1. rhombohedral HfTa (R-3m), (11-20)-oriented surface, d_slab = 10.6 Å: DFT (PBE) theoretical band gap 0.00 eV
2. triclinic Zn6Se3Te2S (P1): PBE+D3(BJ) theoretical band gap 0.49 eV
3. orthorhombic yttrium diboride (Cmmm): r2SCAN meta-GGA theoretical band gap 0.00 eV; vs expt.: YB2 (P6/mmm): band gap = 0 eV (metallic, no gap)
4. 1T-HfS2 (P-3m1), sheet, 3 layers: PBE0@PBE theoretical band gap 2.66 eV; vs expt.: bulk HfS2 (1T layered, P-3m1): band gap = 2.0 eV